DFT results

| formula | symmetry | case | functional | remark | result | measured |
|---|---|---|---|---|---|---|
| Ta3Nb5Pt2 | Amm2 | - | r²SCAN | - | cell parameter a 3.531 angstrom; b 4.382 angstrom; c-axis lattice parameter 22.51 angstrom; calculated density 13.33 g/cm3; mean nearest-neighbour (NN) spacing 2.776 angstrom; distance from platinum to the closest atom in its first coordination shell 2.737 angstrom | - |
| magnesium nitride | R-3c | - | DFT-LDA | - | mean clamped-ion dielectric constant 6.025; directionally averaged long-wavelength refractive index 2.454 | Mg3N2 (Ia-3): refractive index = 2.3 (film, at 886 nm, spectroscopic ellipsometry) |
| Ba3SrCu2O4Se2 | I4mm | - | r2SCAN+rVV10 | - | ΔEf -2.08 eV per atom | - |
| BiLaO2Se | P2_1/m | - | r2SCAN+D3(BJ) | doubtful: it includes the strain energy of another functional's geometry | ΔEf -2.22 eV per atom | - |
| Ba2OsBiO6 | R-3 | - | r²SCAN | not the ground state; without LO-TO splitting | highest Γ-point phonon frequency 733 cm-1 | - |
| Be2Cd2SeTe3 | P3m1 | - | r²SCAN | - | ΔEf -0.44 eV per atom | - |
| Sc2SbAsO6 | R3m | +1.6% biaxial strain in the (10-10) plane | DFT-LDA | - | V/N 14.2 Å^3/atom | - |
| NbTa2N3 | P-62c | - | r²SCAN | - | resistivity ρ at 300 K 12.5 μΩ cm | - |
| Ru2MnTa | P4/mmm | - | AM05 | - | mean density of states in a window of roughly ±0.2 eV centred on EF 0.510 states/eV per atom; mean Fermi velocity ⟨vF⟩ 3.725 10⁵ m/s; spin polarization near the Fermi level 54.72 %; max. atomic spin moment ms 3.271 μB | - |
| copper(II) selenite | P2_1/m | - | MACE-MPA-0 (machine-learned potential) | - | compression modulus 77 GPa | - |
| K2RbCsI4 | P2/m | - | GGA-PBEsol | - | lowest optical phonon frequency at Γ (imaginary shown as negative) 24.01 cm-1 | - |
| Zr3MgC | Pm-3m | - | DFT-LDA | - | compression modulus 133 GPa | - |